Computed values

GaBP₂ (P4̄m2, tetragonal), at 2 GPa; MGGAC; calculated smallest direct gap 1.413 eV
SrCaSb (I4/mmm); BEEF-vdW; lowest optical phonon at the zone centre (negative if imaginary) 62.18 cm⁻¹
GeP (R3m); rev-vdW-DF2; volume 21.6 Å³/atom; vs observed: GeP (C2/m): volume 20.75 Å³/atom (90 K, diffraction)
Cu₈Al (I4/mmm, tetragonal); DFT (PBEsol); formation energy -0.09 eV/atom
In2CS (I-42d); OFR2; hole mass (harmonic mean over directions) 0.171 m_e
SrMg2TeO6 (R-3); hybrid DFT (HSE06); bulk modulus 133 GPa
Ca₂Mn₃As₂O₂ (I4̄m2, tetragonal); SOGGA; density of states within about 0.2 eV of the Fermi level 0.577 states/eV per atom; spin polarisation near the Fermi level -28.53 %; largest spin moment on one atom 3.439 μB
HfTiMoAg (P4mm, tetragonal); RPA@r2SCAN; formation energy -0.05 eV/atom
rhombohedral ZnIn2S4 (R3m); vdW-DF-cx; formation energy -0.78 eV/atom
MnFe₂ZnN (P4/mmm, tetragonal), +2% biaxial strain in the (110) plane; DFT-LDA; density of states within about 0.2 eV of the Fermi level 1.058 states/eV per atom; spin polarisation near the Fermi level -22.54 %; largest spin moment on one atom 2.542 μB
TiMo₂Pt (P4₂/mmc, tetragonal); DFT (r2SCAN); volume 15.6 Å³/atom
trirutile magnesium tantalate, +1.5% biaxial strain in the (001) plane; DFT (PBEsol); volume 11.6 Å³/atom; vs observed: unstrained MgTa2O6 (P42/mnm): volume 11.38 Å³/atom (diffraction)
MoPt₄ (I4/m, tetragonal); DFT (r2SCAN); lattice constant a 6.235 Å; lattice constant c 3.906 Å; density 19.16 g/cm³; mean distance to the nearest neighbour 2.743 Å; mean distance from Mo to its 12 nearest neighbours 2.768 Å
SrCaNI (P3̄m1, trigonal); PBE0; calculated band gap 3.75 eV
V₃PtB₄ (Pmmm, orthorhombic); r2SCAN+SOC; formation energy -0.74 eV/atom
Mg2Cd3SSe4 (R3m); DFT (PBEsol); volume 26.6 Å³/atom
Zn₃Al₂O₆ (R3m, rhombohedral); PET-OMat-S (machine-learned potential); shear modulus (Hill average) 53.58 GPa; Young's modulus (Hill average) 144.8 GPa; elastic constant C11 231.1 GPa; elastic constant C12 140.4 GPa; elastic constant C13 104.1 GPa; elastic constant C33 302.4 GPa
FeRhSi2 (P4/mmm), on the lattice of FeCoSi2; mBEEF; density of states within about 0.2 eV of the Fermi level 0.341 states/eV per atom; mean Fermi velocity 4.664 10⁵ m/s; spin polarisation near the Fermi level 79.86 %; largest spin moment on one atom 0.992 μB
Nb4CuGa (I422); DFT (r2SCAN); density 8.444 g/cm³; mean distance to the nearest neighbour 2.640 Å; lattice constant a 6.241 Å; lattice constant c 5.099 Å; mean distance from the Nb site to its 15 nearest neighbours 3.048 Å
ScNi₂Si₂ (I4/mmm, tetragonal); LDA (VWN); density of states within about 0.2 eV of the Fermi level 0.699 states/eV per atom
TiHf2O6 (P-31m); DFT (r2SCAN) (remark: without LO-TO splitting); highest zone-center phonon frequency 745 cm-1
Ti₂RhN (R3̄m, rhombohedral); BEEF-vdW; resistivity times mean free path, ρλ (in the basal plane) 6.873 10⁻¹⁶ Ω m²; resistivity times mean free path, ρλ (along c) 17.18 10⁻¹⁶ Ω m²
W₂Co₃Al (Cmmm, orthorhombic); hybrid DFT (HSE06); lowest optical phonon at the zone centre (negative if imaginary) -36.20 cm⁻¹
Al₃BP₃As (Pmm2, orthorhombic), +1.5% biaxial strain in the (001) plane, other dimensions held; DFT (r2SCAN) (remark: doubtful); static dielectric constant 10.4
CoCuIn₃ (P3m1, trigonal), +3% biaxial strain in the (11-20) plane, other dimensions held; DFT (r2SCAN); phonon-limited resistivity at 300 K 13.7 μΩ cm
La₂Ga₃Ge (Pmm2, orthorhombic); PET-MAD-S 1.6 (machine-learned potential); formation energy -0.82 eV/atom
HfTi₃Zr₄N₂ (Fmmm, orthorhombic); DFT (r2SCAN) (remark: without LO-TO splitting); highest zone-center phonon frequency 527 cm-1
GaAl₂PAs₂ (I4̄m2, tetragonal), -2% uniaxial strain along [001]; DFT (r2SCAN); lattice constant a 3.993 Å; lattice constant c 16.44 Å; density 3.858 g/cm³; mean distance to the nearest neighbour 2.412 Å; shortest distance from P to its first shell of neighbours 2.386 Å; longest distance from P to its first shell of neighbours 2.386 Å
PtS2 (P63mc); r2SCAN+D3(BJ); calculated band gap 1.06 eV; vs observed: PtS2 (P-3m1): band gap 0.95 eV (layer-type structure)
ordered Al₀.₂₅In₀.₇₅Te (I422, tetragonal); DFT (r2SCAN) (remark: doubtful: the cell and its end members may not have kept one structure); energy of mixing from InTe and AlTe in the I4/mcm structure 103.8 meV/atom
Cs₂BaZn₂Se₄ (C2/m, monoclinic); r2SCAN+D3(BJ); mean electron effective mass 0.27 m_e
Ba₂Y₂LiAg₃ (I4mm, tetragonal), -0.5% uniaxial strain along [001]; DFT (PBEsol); density of states within about 0.2 eV of the Fermi level 0.883 states/eV per atom; energy relative to the unstrained cell 0.091 meV/atom; uniaxial stress, positive in tension -0.206 GPa